DFT results

- (110)-oriented Li3Ag surface (Fm-3m, cubic), t_film = 4.5 Å: DFT (PBEsol) (remark: doubtful) density of states within about 0.2 eV of the Fermi energy 0.403 states/eV per atom
- (100)-oriented Co2NiSi6 surface (I4/mmm, tetragonal), t_film = 3.8 Å: DFT (PBE) density of states within about 0.2 eV of the Fermi energy 0.524 states/eV per atom
- (110)-oriented L21 Co2FeGe surface, t_film = 8.0 Å: revPBE density of states within about 0.2 eV of the Fermi energy 0.533 states/eV per atom, spin polarization P close to the Fermi level -19.99 %, largest atomic spin magnetic moment 2.909 μB
- (10-10)-oriented hcp iridium surface (P63/mmc, hexagonal), t_film = 14.3 Å: DFT (PBE) density of states within about 0.2 eV of the Fermi energy 1.392 states/eV per atom
- (111)-oriented L12 TaIr3 surface (Pm-3m, cubic), t_film = 9.1 Å: optB88-vdW density of states within about 0.2 eV of the Fermi energy 0.783 states/eV per atom
- (11-20)-oriented PtAu surface (R-3m, rhombohedral), t_film = 7.0 Å: DFT (PBEsol) density of states within about 0.2 eV of the Fermi energy 0.906 states/eV per atom
- (101)-oriented FeMn surface (P4/mmm, tetragonal), t_film = 7.9 Å: DFT (LDA) (remark: doubtful) density of states within about 0.2 eV of the Fermi energy 1.406 states/eV per atom
- Ir2Ni, (0001) film, about 13 Å thick ({111} on the underlying cubic axes), with Pd for the outermost Ir: LDA (VWN) density of states within about 0.2 eV of the Fermi energy 1.495 states/eV per atom, spin polarization P close to the Fermi level -22.39 %, largest atomic spin magnetic moment 0.355 μB
- (10-10)-oriented Hf2TiC3 surface (P-3m1, trigonal), t_film = 5.5 Å: DFT (PBEsol) density of states within about 0.2 eV of the Fermi energy 0.506 states/eV per atom
- Ta2NbCN2 (Amm2, orthorhombic): r²SCAN+rVV10 density of states within about 0.2 eV of the Fermi energy 0.215 states/eV per atom
- tungsten digermanide (WGe2) (I4/mmm, tetragonal): DFT (r2SCAN) density of states within about 0.2 eV of the Fermi energy 0.210 states/eV per atom, Fermi-surface average of vF 4.678 10⁵ m/s
- (010)-oriented Fe3Co surface (Immm, orthorhombic), t_film = 5.9 Å: DFT (r2SCAN) density of states within about 0.2 eV of the Fermi energy 0.641 states/eV per atom, spin polarization P close to the Fermi level -61.08 %, largest atomic spin magnetic moment 2.900 μB
- (100)-oriented Fe2CoNi3 surface (C2, monoclinic), t_film = 6.1 Å: DFT (PBE) density of states within about 0.2 eV of the Fermi energy 1.161 states/eV per atom, spin polarization P close to the Fermi level -68.00 %, largest atomic spin magnetic moment 2.849 μB
- Cu3Al2 (C2/m, monoclinic): DFT (PBEsol) density of states within about 0.2 eV of the Fermi energy 0.201 states/eV per atom
- TiSi2-type titanium digermanide: DFT (PBE) density of states within about 0.2 eV of the Fermi energy 0.370 states/eV per atom
- (010)-oriented HfTaNbC3 surface (Imm2, orthorhombic), t_film = 6.7 Å: DFT (PBEsol) density of states within about 0.2 eV of the Fermi energy 0.224 states/eV per atom
- rock-salt SnAs (Fm-3m), (110) surface, 6.1 Å film: DFT (PBEsol) (remark: doubtful) density of states within about 0.2 eV of the Fermi energy 0.698 states/eV per atom
- B1 chromium nitride: DFT (PBE) (remark: not the ground state) density of states within about 0.2 eV of the Fermi energy 1.227 states/eV per atom, Fermi-surface average of vF 2.301 10⁵ m/s, spin polarization P close to the Fermi level 64.06 %, largest atomic spin magnetic moment 1.903 μB [measured: ordered moment 2.4 μB (for Cr, in the orthorhombic phase below the Néel point, by neutron diffraction)]
- Ag3Sb (Pmmn, orthorhombic): optB88-vdW density of states within about 0.2 eV of the Fermi energy 0.257 states/eV per atom
- Ga2SbAs (P4mm, tetragonal), free-standing 2D crystal, N = 3 layers: PBE+D3(BJ) density of states within about 0.2 eV of the Fermi energy 0.265 states/eV per atom
- HfTiGeSi3, (100)-oriented film, thickness t ≈ 9 Å (ordered-cell indices), Pt substitution at the outermost Ge sites: DFT (PBEsol) density of states within about 0.2 eV of the Fermi energy 0.560 states/eV per atom
- Na6ZnGe2 (C2/m), (010) surface, 7.8 Å film: vdW-DF density of states within about 0.2 eV of the Fermi energy 0.350 states/eV per atom
- (001)-oriented MnP-type nickel monosilicide surface (Pnma, orthorhombic), t_film = 13.8 Å: DFT (PBE) density of states within about 0.2 eV of the Fermi energy 0.403 states/eV per atom
- (10-10)-oriented C14 Be2Cr surface, t_film = 3.6 Å: DFT (LDA) (remark: doubtful) density of states within about 0.2 eV of the Fermi energy 0.719 states/eV per atom